Calculated properties

Q: What does r²SCAN give for L21 SnTiCo2?
A: The μ_0M is 0.42 T and the Fermi-level spin polarization is 100 %.
In experiments on it, the saturation moment per atom is 0.48 μB.

Q: What does r²SCAN give for IrCaO3 in R-3c?
A: The μ_0M is 0.20 T and the Fermi-level spin polarization is -97 %.
Experiment gives IrCaO3 (Cmcm) a saturation moment per atom of 0.008 μB (polycrystal, 5 K, SQUID magnetometry).

Task: estimate the r²SCAN result for GaHgF6 in P-1.
Answer: μ_0M 0.11 T

Q: What does r²SCAN+U give for Tc2CoTlO8 in C2/m?
A: The μ_0M is 0.11 T and the Fermi-level spin polarization is -100 %.

Q: What does r²SCAN+rVV10 give for EuBr2 in P-3m1?
A: The μ_0M is 0.77 T.

Q: What does r²SCAN give for Co9GdSi2 in I41/amd?
A: The μ_0M is 0.43 T and the Fermi-level spin polarization is -32 %.
In experiments on it, the saturation moment per atom is 0.15 μB.

Task: estimate the r²SCAN+rVV10 result for InPdSrBa in R3m.
Answer: μ_0M 0.007 T and Fermi-level spin polarization -30 %

Task: estimate the r²SCAN result for GaNi14Ta in P4/mmm.
Answer: μ_0M 0.43 T and Fermi-level spin polarization -75 %

Q: What does r²SCAN give for AuCe2P3 in Pnma?
A: The μ_0M is 0.17 T and the Fermi-level spin polarization is 78 %.

Q: What does r²SCAN give for Zr6RuIn2 in P-62m?
A: The μ_0M is 0.034 T and the Fermi-level spin polarization is 9 %.

Task: estimate the r²SCAN+rVV10 result for PuK2S3 in C2/m.
Answer: μ_0M 0.29 T

Q: What does r²SCAN+rVV10 give for C5H10Cl3MoO2 in P-1?
A: The μ_0M is 0.047 T.

Task: estimate the r²SCAN result for Sc3Hf5 in Pmm2.
Answer: μ_0M 0.016 T and Fermi-level spin polarization -3 %

Q: What does r²SCAN give for YCo12 in I4/mmm?
A: The μ_0M is 1.55 T and the Fermi-level spin polarization is -63 %.

Q: What does r²SCAN give for Rh4Fe3 in I4/mmm?
A: The μ_0M is 1.69 T and the Fermi-level spin polarization is -46 %.

Task: estimate the r²SCAN result for NbFr3F7 in Cm.
Answer: μ_0M 0.045 T

Task: estimate the r²SCAN result for Sc5Ge4 in C2/m.
Answer: μ_0M 0.066 T and Fermi-level spin polarization 14 %

Task: estimate the r²SCAN result for SrNbB2O6 in P-1.
Answer: μ_0M 0.097 T

Q: What does r²SCAN give for SrEuH2Cl2 in P4mm?
A: The μ_0M is 0.71 T.

Q: What does r²SCAN give for Co2TaTi in P4/mmm?
A: The μ_0M is 0.59 T and the Fermi-level spin polarization is 74 %.

Task: estimate the r²SCAN result for Ir4CrV3 in Cmmm.
Answer: μ_0M 0.023 T and Fermi-level spin polarization 12 %

Q: What does r²SCAN give for Ba4Sr3Mg2 in C2/m?
A: The μ_0M is 0.001 T and the Fermi-level spin polarization is -4 %.

Q: What does r²SCAN+rVV10 give for SnMn2Tl2Se6 in C2/m?
A: The μ_0M is 0.33 T and the Fermi-level spin polarization is 96 %.

Task: estimate the r²SCAN result for Ga2AuBa6N in P21/c.
Answer: μ_0M 0.061 T and Fermi-level spin polarization -97 %

Q: What does r²SCAN give for Ni13Fe3 in P-6m2?
A: The μ_0M is 1.24 T and the Fermi-level spin polarization is -64 %.

Q: What does r²SCAN give for AlCu6O8Cl in R-3m?
A: The μ_0M is 0.26 T and the Fermi-level spin polarization is 44 %.

Task: estimate the r²SCAN result for Cr5KSe8 in C2/m.
Answer: μ_0M 0.57 T

Q: What does r²SCAN+U give for IrCrF6 in R-3?
A: The μ_0M is 0.37 T.

Q: What does r²SCAN+U+rVV10 give for MoMnCsCl6 in P312?
A: The μ_0M is 0.33 T.

Task: estimate the r²SCAN result for FeMn3Mo2 in P63/mmc.
Answer: μ_0M 0.11 T and Fermi-level spin polarization -16 %

Q: What does r²SCAN+U give for Pu4CaO12 in C2/m?
A: The μ_0M is 0.42 T.

Task: estimate the r²SCAN result for Hf7P4 in C2/m.
Answer: μ_0M 0.027 T and Fermi-level spin polarization 11 %